First-principles data

LiAgIn$_2$S$_4$ (I$\bar{4}$, no. 82) by AM05 => hole mass (harmonic mean over directions) 0.606 m_e
Ta$_8$Al$_2$SiGe (P422, no. 89) by WC (remark: doubtful: it includes the strain energy of another functional's geometry) => formation energy -0.32 eV/atom
Mn$_2$Fe$_2$In$_3$Ga (Fmmm, no. 69) by DFT-PBEsol (remark: not the ground state) => volume 15.3 Å³/atom
Pt$_2$Cu$_3$ (R$\bar{3}$m, no. 166), (0001) biaxial strain, ε = +1.2% by SevenNet-l3i5 (machine-learned potential) => energy relative to the unstrained cell 4.192 meV/atom, mean in-plane stress, positive in tension 3.998 GPa
Mg$_4$CdS$_5$ (R3m, no. 160) by DFT-PBEsol => birefringence (extraordinary less ordinary index) -0.016
TiW$_2$Al$_2$ (P4/mbm, no. 127) by WC => calculated band gap 0.00 eV
Sc$_2$B (P$\bar{3}$m1, no. 164), with the lattice vectors of Sc$_2$C by HSE06+D3(BJ) (remark: without LO-TO splitting) => highest zone-center phonon 581 cm-1
Mg$_3$ZnS$_3$Te (Pm, no. 6) by HISS => calculated band gap 3.34 eV
PdCuIn$_4$ (I422, no. 97) by PET-OMat-S (machine-learned potential) => shear modulus (Hill average) 13.08 GPa, Young's modulus (Hill average) 36.81 GPa, elastic constant C11 88.49 GPa, elastic constant C12 55.97 GPa, elastic constant C13 54.93 GPa, elastic constant C33 85.07 GPa
Zn2AlBiO6 (R3) by DFT-PBEsol => electron effective mass 0.23 m_e
bcc tantalum, +1.2% [111] uniaxial strain by WC => resistivity times mean free path, ρλ (in the basal plane) 4.216 10⁻¹⁶ Ω m², resistivity times mean free path, ρλ (along c) 4.188 10⁻¹⁶ Ω m²
SnZn$_3$Se$_3$Te (P3m1, no. 156) by DFT-PBEsol => electron effective mass 0.71 m_e
Cu3Au-type Ni$_3$Sn by LAK => volume 13.3 Å³/atom [experimental value: volume 13.03 Å³/atom (diffraction)]
BN (F-43m), -2.4% uniaxial strain along [001] by DFT-PBEsol (remark: without LO-TO splitting) => highest zone-center phonon 1078 cm-1 [experimental value: unstrained BN (zinc blende (cubic), F-43m): highest zone-centre phonon 1056 cm⁻¹ (Raman scattering)]
germanium dioxide (Pna2$_1$, no. 33) by DFT-r2SCAN => density 3.756 g/cm³, mean distance to the nearest neighbour 1.742 Å, lattice constant a 5.146 Å, lattice constant b 7.116 Å, lattice constant c 5.052 Å, mean distance from the Ge site to its 4 nearest neighbours 1.745 Å [experimental value: GeO2 (phase not stated): density 4.228 g/cm³ (given as specific gravity)]
VAu (Pmma) by DFT-r2SCAN => volume 15.4 Å³/atom
InAl$_2$Se$_3$ (C2/m, no. 12), with the lattice vectors of InAl$_2$Te$_3$ by DD-r2SCANH => calculated band gap 2.35 eV
TaIr2Cu (P4/mmm) by DFT-PBEsol => resistivity times mean free path, ρλ (mean over directions) 25.82 10⁻¹⁶ Ω m², resistivity times mean free path, ρλ (in the basal plane) 24.53 10⁻¹⁶ Ω m², resistivity times mean free path, ρλ (along c) 28.83 10⁻¹⁶ Ω m², Poisson's ratio (Hill average) 0.305, longitudinal speed of sound in a polycrystal 5.033 km/s, transverse speed of sound in a polycrystal 2.663 km/s
cubic double perovskite strontium aluminum niobate, +4.5% [111] uniaxial strain by DFT-HSE06 => calculated band gap 4.31 eV
RbCaCl3 (Pm-3m) by DFT-HSE06 => volume 31.5 Å³/atom
MgHgZn$_2$S$_4$ (I$\bar{4}$2m, no. 121) by DFT-PBEsol => elastic constant C13 58.86 GPa, elastic constant C33 93.07 GPa, elastic constant C44 32.81 GPa, Poisson's ratio (Hill average) 0.343, longitudinal speed of sound in a polycrystal 4.609 km/s, transverse speed of sound in a polycrystal 2.255 km/s
magnesium telluride (R$\bar{3}$m, no. 166), -2% [11$\bar{2}$0] uniaxial strain by PET-OMat-S+D3(BJ) (machine-learned potential) (remark: without LO-TO splitting) => highest zone-center phonon 265 cm-1
WTiMo2Te8 (#25), pressurized to 1 GPa by HSE03+SOC => calculated band gap 0.00 eV
Ga3GeCN3 (Pm) by DFT-HSE06 => calculated smallest direct gap 3.239 eV